Simulation summary

1. Ga4Al4N7P (Pm), neutral Ga vacancy (site 4 of 4), 32-atom cell: PBEsol0 (remark: doubtful: the moment doesn't fit the electron count, so bands are partly filled on this k-mesh) theoretical widest gap near the Fermi level 0.785 eV, theoretical gap between filled and empty levels 0.000 eV, net spin moment of the cell 2 μB, largest spin moment on one atom 0.555 μB
2. NiSe₂V₂O₁₀ (No. 2), neutral missing O atom (Va_O) (site 5 of 5), 30-atom supercell: DSH (remark: doubtful) theoretical widest gap near the Fermi level 3.510 eV
3. Bi₄Si₃O₁₂ (No. 220), Cr replacing Si (Cr_Si), substitution level 1/6: PBE0 theoretical widest gap near the Fermi level 4.412 eV, theoretical gap between filled and empty levels 4.412 eV, net spin moment of the cell 2 μB, largest spin moment on one atom 1.848 μB [experiment: undoped Bi4Si3O12 (I-43d): optical gap 4.35 eV (single crystal, transmission cut-off wavelength)]
4. Ag₂CoAlF₇ weberite, O replacing F (O_F) (next to 2 Co), substitution level 1/28: HSE06 hybrid DFT theoretical widest gap near the Fermi level 2.043 eV, net spin moment of the cell 13 μB, largest spin moment on one atom 2.854 μB
5. Si₂N₂O (No. 36), H replacing O (H_O), substitution level 1/12: HSE06 hybrid DFT theoretical widest gap near the Fermi level 3.400 eV, theoretical gap between filled and empty levels 1.971 eV, net spin moment of the cell 1 μB, largest spin moment on one atom 0.113 μB
6. Na₂CdPbO₄ (No. 10), Al replacing Pb (Al_Pb), substitution level 1/4: HSE06 hybrid DFT (remark: doubtful) theoretical widest gap near the Fermi level 1.306 eV
7. LiLuC₂O₆ (No. 148): HSE12 theoretical widest gap near the Fermi level 7.162 eV, theoretical gap between filled and empty levels 7.162 eV
8. ordered W₀.₅Mo₀.₅S₀.₅Se₁.₅ (No. 25), Cl replacing S (Cl_S), substitution level 1/8: mBEEF theoretical widest gap near the Fermi level 0.558 eV, theoretical gap between filled and empty levels 0.258 eV
9. MgSiPAs (I212121), Sb substituting for As, 1 in 10: HISS theoretical widest gap near the Fermi level 2.082 eV, theoretical gap between filled and empty levels 2.082 eV
10. GeS, Al substituting for Ge in a sheet, 1 in 16: HSE06 hybrid DFT theoretical widest gap near the Fermi level 1.657 eV, theoretical gap between filled and empty levels 1.177 eV, net spin moment of the cell 1 μB, largest spin moment on one atom 0.215 μB
11. Cd3Hg2ZnS6 (P3m1), neutral Cd vacancy (site 3 of 3), 48-atom cell: PBEsol+D3(BJ) theoretical widest gap near the Fermi level 0.489 eV, theoretical gap between filled and empty levels 0.000 eV
12. wolframite-type MgWO4 (P2/c): r2SCAN meta-GGA theoretical widest gap near the Fermi level 3.782 eV, theoretical gap between filled and empty levels 3.782 eV [experiment: optical gap 4.17 eV (at an unstated temperature, by ultraviolet–visible spectroscopy, on a sample made by solid-state reaction)]